Computed values

- L12 Pt3Sn, biaxially strained by -0.5% in the (111) plane: vdW-DF-C09 volume 16 Å^3/atom; vs observed: unstrained Pt3Sn (Pm-3m): volume 16.00 Å³/atom (diffraction)
- K4Na4SOSe2 (space group #107): AM05 volume 26 Å^3/atom
- PtCd2 (space group Cmcm): PET-OMAD-S (machine-learned potential) volume 18 Å^3/atom
- KO (space group #136): HSE06 (remark: doubtful: two programs disagree under PBEsol) volume 22 Å^3/atom; vs observed: KO (Cmce): volume 19.10 Å³/atom (diffraction)
- MnP-type PdSi (space group #62): r2SCAN-L volume 15 Å^3/atom; vs observed: volume 14.65 Å³/atom (diffraction)
- TiPdGe (space group P-62m): PET-MAD-S 1.6 (machine-learned potential) volume 16 Å^3/atom; vs observed: volume 15.52 Å³/atom (293 K, diffraction)
- Li2ScTlS2Se2 (space group #1): r2SCANh volume 25 Å^3/atom
- perovskite Ti3AlC: PBEsol volume 14 Å^3/atom